Computed values

| formula | space group | case | theory | result | measured |
|---|---|---|---|---|---|
| ordered W₀.₅Mo₀.₅Al₅ | P312, No. 149 | substitutional zinc impurity at the aluminum site (site 4 of 5), 1 in 40 | PBEsol | near-Fermi-level density of states (DOS, window half-width ≈ 0.4 eV) 0.194 states/eV per atom | - |
| fcc Ir | Fm-3m | (111) surface, 11.2 Å film | BLYP | electron work function 5.21 eV | work function 5.76 eV (fcc, (111) face, listed as experimental) |
| MgSSeZn | P3m1, No. 156 | neutral antisite selenium on the sulfur sublattice (site 3 of 3), 48-atom cell | HSE06@PBE | calculated max. energy gap near EF 2.911 eV; calculated occupied-unoccupied gap 2.911 eV | - |
| NiPdSi₂(001) slab | P2₁/m, No. 11 | 11.8 Å film | r2SCAN | surface energy γ 1.81 J/m² | - |
| GeSb₂SeTe₃ | R3m, No. 160 | 2D slab, 1 layer | WC | harmonic mean of the directional hole effective masses 0.876 mₑ | - |
| Al2SeS | - | sheet | LDA | E_vac − E_CBM 4.27 eV | - |
| Ni3S4 | I41/amd | Mg substituting for Ni (6-fold site), 1 in 12 | PBEsol | cell length a 6.640 Å; c-axis length 9.375 Å; doped-site bond distance d_avg, averaged over the 6 nearest neighbours 2.424 Å; per-atom volume change ΔV/V0 2.565 % | - |
| NaYF4 | R-3m | (11-20) surface, 7.7 Å film | LDA | average nearest-neighbor distance 2.158 Å; extent of the slab's atomic coordinates along the surface normal 5.874 Å; smallest interatomic separation 2.087 Å | - |
| Hg₂SeTe₂Zn | Imm2, No. 44 | neutral tellurium self-interstitial, 30-atom cell, from the pure elements | PBEsol | formation energy 1.13 eV | - |
| δ′-dititanium nitride | - | - | rev-vdW-DF2 | near-Fermi-level density of states (DOS, window half-width ≈ 0.2 eV) 0.425 states/eV per atom | - |
| Cr₃Ge | Pm3̄n, No. 223 | substitutional vanadium impurity at the chromium site, 16.7% V | PBEsol | near-Fermi-level density of states (DOS, window half-width ≈ 0.4 eV) 0.673 states/eV per atom | - |
| AsSe₃Sn | - | substitutional indium impurity at the tin site in a sheet, 1 in 6 | PBEsol | electron work function 4.74 eV | - |
| CN₅Nb₈ | C222, No. 21 | - | LDA | average distance from C to its 6 nearest neighbors 2.147 Å | - |
| ScZnAlO4 | R3m | (11-20) surface, 6.4 Å film | PBE | E_vac − E_CBM 2.76 eV | - |
| tantalum nitride (TaN) | P3̄m1, No. 164 | substitutional oxygen impurity at the nitrogen site, under -1.5% of biaxial strain in the (0001) plane, 1 in 18 | PBEsol | ΔE_sub -1.07 eV | - |
| PdSeTe | P2₁3, No. 198 | - | MACE-MPA-0 (machine-learned potential) | formation energy referenced to the Pa3̄ phases of PdSe₂ and PdTe₂ -14.98 meV atom⁻¹ | - |